Simulation summary

1. orthorhombic KVO$_3$ (potassium metavanadate) (Pbcm): HSEsol unit-cell edge length a 5.174 Å, b-axis lattice constant 10.595 Å, unit cell dimension c 5.624 Å; vs experiment: a = 5.176, b = 10.794, c = 5.68 Å (diffraction, on the paper's own axes)
2. matlockite-type lead fluorobromide: optB88-vdW unit-cell edge length a 4.205 Å, unit cell dimension c 7.656 Å; vs experiment: a = 4.18, c = 7.59 Å
3. kesterite Cu2ZnGeS4 (I-4): rev-vdW-DF2 unit-cell edge length a 5.332 Å, unit cell dimension c 10.581 Å; vs experiment: a = 5.342, c = 10.51 Å (X-ray diffraction)
4. monticellite (calcium magnesium orthosilicate): B3LYP unit-cell edge length a 11.203 Å, b-axis lattice constant 6.401 Å, unit cell dimension c 4.848 Å; vs experiment: a = 11.11, b = 6.389, c = 4.828 Å (diffraction, on the paper's own axes)
5. hexagonal lanthanum oxide: r2SCAN+rVV10 unit-cell edge length a 3.929 Å, unit cell dimension c 6.075 Å; vs experiment: a = 3.937, c = 6.132 Å (P-3m1 lanthanum oxide, powder XRD)
6. zinc-blende cadmium selenide (F$\bar{4}$3m): MS2 unit-cell edge length a 6.110 Å; vs experiment: a = 6.05 Å (sphalerite, 298 K)
7. orthorhombic Cs$_4$Ge(P$_2$Se$_6$)$_2$ (Pca2$_1$): optB88-vdW unit-cell edge length a 14.371 Å, b-axis lattice constant 7.555 Å, unit cell dimension c 24.777 Å; vs experiment: a = 14.327, b = 7.62, c = 24.63 Å (293 K, diffraction, on the paper's own axes)
8. Sr2YNbO6 (P21/c): r2SCAN unit-cell edge length a 5.807 Å, b-axis lattice constant 5.886 Å, unit cell dimension c 10.066 Å, angle β between lattice vectors a and c 125.01 deg
9. Ti$_2$InC MAX phase: r2SCAN0 unit-cell edge length a 3.108 Å, unit cell dimension c 14.075 Å; vs experiment: a = 3.13, c = 14.06 Å (MAX phase)
10. monoclinic Na$_2$CdGe$_2$Se$_6$ (Cc): r2SCAN unit-cell edge length a 7.643 Å, b-axis lattice constant 13.283 Å, unit cell dimension c 12.216 Å, angle β between lattice vectors a and c 98.58 deg
11. orthorhombic GdScS$_3$ (Pnma): r2SCANh unit-cell edge length a 7.051 Å, b-axis lattice constant 9.524 Å, unit cell dimension c 6.418 Å; vs experiment: a = 7.036, b = 9.457, c = 6.383 Å (diffraction, on the paper's own axes)
12. OsSe2 (Pa-3): LDA unit-cell edge length a 5.904 Å; vs experiment: a = 5.94 Å (C2 (pyrite type), diffraction)
13. fcc copper: vdW-DF3-opt2 unit-cell edge length a 3.602 Å; vs experiment: a = 3.608 Å (fcc, 293 K)
14. hexagonal Hg$_3$AsS$_4$Br (P6$_3$mc): BLYP (remark: it relaxed far from the starting structure) unit-cell edge length a 7.724 Å, unit cell dimension c 19.701 Å; vs experiment: a = 7.43, c = 9.364 Å (hexagonal)
15. monoclinic Bi$_3$O$_4$Cl (C2/c): LAK unit-cell edge length a 19.825 Å, b-axis lattice constant 5.749 Å, unit cell dimension c 5.803 Å, angle β between lattice vectors a and c 105.44 deg
16. Nb$_2$CAs MAX phase: HSE06 unit-cell edge length a 3.315 Å, unit cell dimension c 11.852 Å; vs experiment: a = 3.31, c = 11.9 Å (MAX phase)
17. inverse spinel magnesium ferrite (Imma): PBE unit-cell edge length a 5.917 Å, b-axis lattice constant 5.996 Å, unit cell dimension c 8.346 Å
18. HgCl2 (Pnma): rev-vdW-DF2 unit-cell edge length a 12.663 Å, b-axis lattice constant 6.029 Å, unit cell dimension c 4.315 Å; vs experiment: a = 12.735, b = 5.963, c = 4.325 Å (diffraction, on the paper's own axes)
19. HgCr2S4 (Fd-3m): PBEsol unit-cell edge length a 10.165 Å; vs experiment: a = 10.206 Å (spinel)
20. rhombohedral Tl$_3$AsSe$_3$ (thallium arsenic selenide) (R3m): HSE06 unit-cell edge length a 10.129 Å, unit cell dimension c 7.302 Å; vs experiment: a = 9.87, c = 7.094 Å (diffraction)
21. trigonal RbFeMo$_2$O$_8$ (rubidium iron molybdate) (P$\bar{3}$m1): B3LYP unit-cell edge length a 5.735 Å, unit cell dimension c 7.868 Å; vs experiment: a = 5.69, c = 7.48 Å
22. FeB-type LaSi (Pnma): PBE0 unit-cell edge length a 8.439 Å, b-axis lattice constant 4.000 Å, unit cell dimension c 6.061 Å; vs experiment: a = 8.38, b = 3.99, c = 6.02 Å (diffraction, on the paper's own axes)
23. pyrope garnet Mg$_3$Al$_2$Si$_3$O$_{12}$: vdW-DF-cx unit-cell edge length a 11.498 Å; vs experiment: a = 11.459 Å (pyrope)
24. monoclinic W$_{10}$O$_{29}$ (P2/m): vdW-DF3-opt2 unit-cell edge length a 12.108 Å, b-axis lattice constant 3.795 Å, unit cell dimension c 23.742 Å, angle β between lattice vectors a and c 94.45 deg; vs experiment: a = 12.08, b = 3.782, c = 23.62 Å (polycrystal, powder X-ray diffraction, on the paper's own axes)
25. cubic ScNi (Pm$\bar{3}$m): revTPSS unit-cell edge length a 3.130 Å; vs experiment: a = 3.171 Å (CsCl type)
26. orthorhombic Li$_2$SiO$_3$ (lithium metasilicate) (Cmc2$_1$): PBE unit-cell edge length a 9.447 Å, b-axis lattice constant 5.432 Å, unit cell dimension c 4.731 Å; vs experiment: a = 9.394, b = 5.404, c = 4.649 Å (298 K, diffraction, on the paper's own axes)
27. beta-Ge3N4 (P63/m): rVV10 unit-cell edge length a 8.169 Å, unit cell dimension c 3.135 Å; vs experiment: a = 8.038, c = 3.074 Å (β)
28. orthorhombic Cu$_3$SbSe$_3$ (Pnma): OFR2 unit-cell edge length a 7.956 Å, b-axis lattice constant 10.527 Å, unit cell dimension c 6.726 Å; vs experiment: a = 7.987, b = 10.614, c = 6.837 Å (diffraction, on the paper's own axes)
29. alpha-pentatantalum trisilicide (I4/mcm): revPBE+D3 unit-cell edge length a 6.467 Å, unit cell dimension c 11.749 Å; vs experiment: a = 9.88 Å (T1, tetragonal)
30. Ca12Al14O33 (I-4): revPBE unit-cell edge length a 12.204 Å, unit cell dimension c 12.098 Å
31. hexagonal Yb$_2$Ni$_{12}$P$_7$ (P$\bar{6}$): r2SCAN+D3 unit-cell edge length a 8.937 Å, unit cell dimension c 3.603 Å; vs experiment: a = 9.051, c = 3.658 Å (diffraction)
32. rhombohedral NaInSe$_2$ (R$\bar{3}$m): PBE+D3 unit-cell edge length a 3.981 Å, unit cell dimension c 20.647 Å; vs experiment: a = 3.972, c = 20.89 Å (powder, X-ray diffraction)